Calculated properties

r2SCAN gives Ag2O(SeO4) [Pnnm, orthorhombic] a net magnetic moment of 0.0 μB per atom.

r2SCAN predicts that Ag4AuGa [Amm2] has a volume of 17 Å³ per atom.

r2SCAN predicts that Y2PdAu3Al4 [P-4m2, tetragonal] has a shear modulus of 40.0 GPa, a Young's modulus of 108 GPa, a Poisson ratio of 0.34, a density of 8.52 g/cm³, a hydrostatic bulk modulus of 114 GPa and a universal anisotropy index of 0.21.

r²SCAN shifted to the HSE06 gap gives ScSnTaO6 [P42nm, tetragonal] a refractive index at long wavelengths of 2.04, an electronic permittivity of 4.17, a refractive index at 589 nm of 2.08, a birefringence at long wavelengths of 0.108, a birefringence at 589 nm of 0.113 and a Abbe number of 34.

r2SCAN predicts that BiMgRuO6 [P-31c] has a Curie Weiss temperature of -576 K.

r2SCAN gives Zr4AlC2Se [P-6m2] (remark: metallic, and in good metals electrons carry most of the heat) a bulk over shear modulus of 1.34, a longitudinal sound speed of 6.85 km/s, a transverse sound speed of 4.19 km/s, a mean sound speed of 4.63 km/s, a Debye temperature of 536 K and a minimum lattice thermal conductivity of 1.3 W/(m K).

In experiments on CdAu2F12 (C2/c), the volume is 14.52 Å³/atom (diffraction). r2SCAN gives CdAu2F12 [C2/c] a volume of 15 Å³ per atom.

r2SCAN gives ZrRhPdAl [I-4m2, tetragonal] a colour CIELAB (L*) of 77, a colour CIELAB (a*) of -2, a colour CIELAB (b*) of 5 and a colour CIELAB (C*) of 5.

r2SCAN predicts that GdYCu2O2S2 [P4mm, tetragonal] has an energy above hull of 27 meV/atom, a cohesive energy of 5.66 eV/atom and a density of 6.37 g/cm³.

r2SCAN gives Zr4W3 [P6/mmm] a unscreened plasma energy of free electrons of 4.11 eV, a least unscreened plasma energy over polarisations of 3.55 eV, a lowest plasmon of 9.73 eV, a plasmonic quality −ε1/ε2 at 633 nm of 0.03, a sunlight absorbed by an opaque piece of 37 % and a daylight through a 10 nm film of 14 %.

r2SCAN predicts that Sc5Mg2Rh2Cu [P4/mbm, tetragonal] has a reflectance (450 nm) of 49 %, a reflectance (550 nm) of 51 %, a reflectance (633 nm) of 56 % and a reflectance (650 nm) of 57 %.

As measured, ZnS (β, zincblende, F-43m) has a band gap of 3.84 eV. GW (G0W0 from r²SCAN) predicts that ZnS [P3m1, trigonal] has a computed band gap of 3.6 eV.